When a Nb-for-Ti substitution (Nb_{Ti}) in AlTi in C2/m (1/18 substitution) is calculated with DFT (PBE) (remark: doubtful: it includes the strain energy of another functional's geometry), the substitutional energy is 0.35 eV.
We ran DFT (PBEsol) on Hg substituting for K in perovskite KMgF3 in Pm-3m (1 in 7) and found that its length of lattice vector a is 3.994 Å, its average bond length at the dopant site (12 nearest neighbors) is 2.849 Å and its atomic volume change ΔΩ/Ω0 is 0.223 %.
When α-quartz SiO2 in P3_221 is calculated with HSE06 hybrid DFT, the theoretical largest Eg near the Fermi energy is 7.691 eV and the theoretical energy separation between the highest filled and lowest empty states is 7.691 eV. When it is measured, the band gap is 9.0 eV (quartz, approximate).
When a neutral vacant In site (Va_{In}) in InZnScO4 in R3m (calculated in a cell of 28 atoms) is calculated with vdW-DF-C09, the total magnetic moment per cell is 2.999 μ_B and the maximum atom-resolved spin moment is 0.570 μ_B.
We ran DFT (PBE) on a neutral Ni antisite on the Si site (Ni_{Si}) (site 3 of 4) in Ni3PtSi4 in Pmc2_1 (32-atom supercell, elemental reference states) and found that its energy of formation is 1.05 eV.
We ran BLYP+D3 on a Te-for-Bi substitution (Te_{Bi}) in Ga2SbBi in I-42d (1/8 substitution) (remark: doubtful) and found that its substitutional energy is -0.59 eV.
When ordered TiSi0.5Ge0.5 in C2/m is calculated with DFT (PBEsol), the lowest zone-centre optic mode frequency (negative when imaginary) is 80.58 1/cm.
When Co6ZrGe6 in P6/mmm is calculated with r2SCAN+rVV10 (remark: doubtful: the average over energy may be far from the value at the Fermi level itself, and can even change the other way), the mean density of states in a window of roughly ±0.4 eV centred on EF is 0.559 states/eV per atom.
We ran PET-OMat-S (machine-learned potential) on Al7Co in P2/m and found that its E_form is -0.06 eV atom⁻¹.
When the (111) surface of fluorite-type Al2Cu in Fm-3m (16.5 Å film) is calculated with EAM (force field), the surface energy is 1.05 J/m2.
When the (010) surface of ZrTiSi4 in Pmmn (5.4 Å film) is calculated with r2SCAN meta-GGA (remark: doubtful: it includes the strain energy of another functional's geometry), the surface energy is 1.71 J/m2.
When AlIn2N2As in Cm is calculated with DFT-LDA, the theoretical band gap is 0.00 eV.
When a neutral vacant H site (Va_{H}) in rocksalt NaH (calculated in a cell of 32 atoms) is calculated with DFT (PBEsol), the average nearest-neighbor outward relaxation at the defect site is 0.056 Å and the largest displacement of a host atom is 0.056 Å.
We ran DFT (PBE) on the (010) surface plane of Bi3SbSeTe5 in Cm (6.5 Å thick film) (remark: doubtful: the cell's symmetry or starting geometry may have kept it from a lower structure) and found that its valence band maximum below the vacuum level is 4.74 eV.
We ran r2SCAN meta-GGA on Mn2V2O7 in C2/m and found that its volume is 12.4 Å^3/atom. Experimentally, it has a volume of 12.85 Å³/atom (diffraction).
We ran DFT (PBE) on GeSi3 in R3m and found that its length of lattice vector a is 3.920 Å and its c lattice constant is 19.19 Å.
We ran DFT (PBE) on a Zr-for-Ta substitution (Zr_{Ta}) in ferroelectric TaLiO3 in R3c (1/8 substitution) and found that its total magnetic moment per cell is 0.999 μ_B and its maximum atom-resolved spin moment is 0.074 μ_B.
We ran rev-vdW-DF2 on a nanosheet of ordered Hf0.75Zr0.25Se2 in C2/m (1L) and found that its electron affinity is 5.20 eV.
When Ti substituting for Y in YF3 in Pnma (25% Ti) is calculated with DFT (PBE), the total magnetic moment per cell is 1 μ_B and the maximum atom-resolved spin moment is 0.711 μ_B.
When the (110) surface plane of InYN2 in P4/mmm (9.5 Å thick film) is calculated with DFT (PBEsol), the average nearest-neighbor distance is 2.312 Å, the vertical distance between the film's topmost and bottommost nuclei is 7.172 Å and the minimum atomic pair distance r_min is 2.276 Å.
When the (001) surface of CoNiGeSi in P21 (9.1 Å film) is calculated with SevenNet-l3i5 (machine-learned potential), the surface energy is 0.78 J/m2.
We ran DFT-LDA on the (110) surface plane of Na2PS3 in C2/m (5.6 Å thick film) and found that its valence band maximum below the vacuum level is 4.84 eV.
When VHfTi2Ge4Si4 in C222 is calculated with DFT (PBE), the theoretical band gap is 0.00 eV.
We ran DFT (PBE) on In2Sc2YN5 in C2/m and found that its θD from elastic constants is 566.7 K.